DFT results

Task: estimate the r²SCAN result for orthorhombic InIr$_{2}$Y$_{2}$ in Cmmm.
Answer: volume 22 Å³/atom

Task: estimate the r2SCAN+U result for monoclinic Pd$_{5}$Mn$_{2}$O$_{12}$ in P2/m.
Answer: volume 13 Å³/atom

Q: What does r²SCAN give for RhSbS in P213?
A: The volume is 19 Å³/atom.

Task: estimate the r2SCAN+rVV10 result for cubic cesium sodium hexacyanocobaltate(III) in Fm$\bar{3}$m.
Answer: volume 20 Å³/atom

Q: What does r2SCAN+rVV10 give for orthorhombic FeCs$_{3}$Cl$_{5}$ in Cmcm?
A: The volume is 30 Å³/atom.

Q: What does r²SCAN give for rhombohedral mercury titanate in R3c?
A: The volume is 12 Å³/atom.

Q: What does PBE give for orthorhombic PtTbGe in Pnma?
A: The volume is 20 Å³/atom.
In the lab, it shows a volume of 18.98 Å³/atom (diffraction).

Q: What does PBE give for hexagonal IrZr$_{2}$Hf$_{3}$Sb$_{3}$ in P6$_{3}$/mcm?
A: The volume is 21 Å³/atom.

Task: estimate the r²SCAN result for monoclinic Ga$_{2}$Ru$_{3}$W in C2/m.
Answer: volume 14 Å³/atom

Task: estimate the r²SCAN result for monoclinic Os$_{2}$SrO$_{6}$ in C2/m.
Answer: volume 13 Å³/atom

Q: What does r²SCAN give for tetragonal CrRbO$_{2}$ in I$\bar{4}$2d?
A: The volume is 16 Å³/atom.

Q: What does r²SCAN give for rhombohedral Ni$_{2}$Co$_{2}$RbAs$_{2}$ in R$\bar{3}$m?
A: The volume is 18 Å³/atom.

Task: estimate the r2SCAN+rVV10 result for orthorhombic SnGa$_{2}$Na$_{2}$S$_{6}$ in Fdd2.
Answer: volume 24 Å³/atom

Q: What does r²SCAN give for tetragonal Sn$_{2}$Hg$_{2}$Ba in P4$_{2}$/mnm?
A: The volume is 30 Å³/atom.

Q: What does r²SCAN give for Gd2Cr2C3 in C2/m?
A: The volume is 14 Å³/atom.

Task: estimate the HSE06 result for orthorhombic copper diphosphide in Pca2$_{1}$.
Answer: volume 16 Å³/atom
Experimentally, CuP2 (P21/c) has a volume of 16.14 Å³/atom (diffraction).

Task: estimate the r2SCAN+rVV10 result for rhombohedral Y$_{2}$Li$_{3}$P$_{3}$ in R$\bar{3}$m.
Answer: volume 18 Å³/atom

Task: estimate the r²SCAN result for hexagonal PtNi$_{2}$Co$_{3}$ in P$\bar{6}$2m.
Answer: volume 12 Å³/atom

Q: What does r²SCAN give for tetragonal MoLa$_{2}$O$_{6}$ in I$\bar{4}$2m?
A: The volume is 17 Å³/atom.
Experiment gives it a volume of 14.85 Å³/atom (diffraction).

Q: What does r2SCAN+U give for orthorhombic ferric arsenate in Imma?
A: The volume is 11 Å³/atom.
As measured, FeAsO4 (P21/c) has a volume of 12.36 Å³/atom (diffraction).

Q: What does r²SCAN give for cubic Sm$_{4}$N in Pm$\bar{3}$m?
A: The volume is 26 Å³/atom.

Task: estimate the r2SCAN+rVV10 result for orthorhombic VCrO$_{5}$ in Pnma.
Answer: volume 12 Å³/atom

Q: What does optB86b-vdW give for tetragonal Ga$_{2}$RaCl$_{8}$ in I$\bar{4}$?
A: The volume is 30 Å³/atom.

Task: estimate the r2SCAN+rVV10 result for WBr2F in C2/m.
Answer: volume 23 Å³/atom